Calculated properties

compound; space group; case; theory; remark; result; experimental value
InSbSe₃; R3m, no. 160; -0.75% (0001) biaxial strain; r²SCAN+D3(BJ); -; V/N 26 Å³ per atom; -
ZrMoS4; P2/m; -; rev-vdW-DF2; -; heat of formation -1.2 eV per atom; -
2H-silicon carbide; P6₃mc, no. 186; +1.5% equibiaxial strain in (0001), other strain components zero; PBE; -; frequency of the lowest Γ-point optical mode (negative values denote imaginary frequencies) 269.6 cm-1; -
LiBaP; P-6m2; -; PBEsol; -; heat of formation -0.9 eV per atom; -
Zn₆MnO₈; Fm3̄m, no. 225; -; LDA; -; frequency of the lowest Γ-point optical mode (negative values denote imaginary frequencies) 75.55 cm-1; -
GeSi₅; P3m1, no. 156; -; GFN1-xTB (tight binding); -; V/N 22 Å³ per atom; -
CsRe₂O₆; Fd3̄m, no. 227; -; WC; -; magnetization M 0.2 μB per atom; -
Mn2FeCo; P4mm; -0.75% biaxial strain in the (110) plane; PBE; -; V/N 11 Å³ per atom; -
CdMg₃O₄; Pm, no. 6; -; PBEsol; -; "density ρ 4.011 g/cc; average distance from each atom to its closest neighbor 1.993 Å; unit-cell parameter a 5.293 Å; unit cell dimension b 3.333 Å; length of lattice vector c 5.852 Å; conventional-cell β 90.36 °"; -
hcp Au; P63/mmc; -; MACE-MPA-0 (machine-learned potential); -; frequency of the lowest Γ-point optical mode (negative values denote imaginary frequencies) 38.50 cm-1; -
WMoO₆; P2₁, no. 4; -; PET-MAD-S 1.6 (machine-learned potential); without LO-TO splitting; highest optical phonon frequency at Γ 997 cm-1; -
CuCo3; R-3m; -; EAM (force field); -; incompressibility 157 GPa; -
B2 SiRu; -; at p = 3 GPa; LAK; -; V/N 12 Å³ per atom; -
vanadium nitride; P6₃mc, no. 186; at the lattice parameters of AlN; r2SCAN; -; "average distance from each atom to its closest neighbor 1.840 Å; average distance from the V site to its 4 nearest neighbors 1.890 Å"; -
beta-silicon nitride; P6₃/m, no. 176; -; revPBE; -; V/N 11 Å³ per atom; volume = 10.39 Å³/atom (150 K, diffraction)
MnNiSSe; Pmc2₁, no. 26; uniaxial strain ε = -0.5% along [100]; PBEsol; -; "unit-cell parameter a 3.706 Å; unit cell dimension b 5.611 Å; length of lattice vector c 6.533 Å; density ρ 5.493 g/cc; average distance from each atom to its closest neighbor 2.208 Å; shortest Se–neighbor distance in the first coordination shell 2.348 Å"; -
rhodochrosite (manganese carbonate); R3̄c, no. 167; uniaxial strain ε = -0.5% along [112̄0]; PBE+U; -; theoretical lowest direct bandgap 4.169 eV; -
Fe₃NiB₄; Imm2, no. 44; -; PBEsol; -; distance from Ni to its farthest first-shell neighbor 2.151 Å; -
HfZrGeSiO₈; I4̄, no. 82; -; RPBE; -; heat of formation -2.6 eV per atom; -
NbWAl₆; Cmmm, no. 65; -; MACE-MPA-0 (machine-learned potential); -; incompressibility 159 GPa; -
W₃Mo₅N₈; Cm, no. 8; uniaxial strain ε = +1.5% along [001]; PET-OMat-S (machine-learned potential); -; V/N 10 Å³ per atom; -
Ba2SrTi3O9; Cmmm; -; PBE; doubtful; hole effective mass m_h* harmonically averaged over directions 1.154 m_0; -
In3GaPAs3; R3m; -1.5% uniaxial strain along [11-20]; PBEsol; -; V/N 26 Å³ per atom; -
Ga₅AlP₃As₃; Pm, no. 6; +1.2% (010) biaxial strain; PBE; -; "unit-cell parameter a 5.681 Å; unit cell dimension b 3.956 Å; length of lattice vector c 12.08 Å; density ρ 4.242 g/cc; average distance from each atom to its closest neighbor 2.425 Å; shortest As–neighbor distance in the first coordination shell 2.470 Å"; -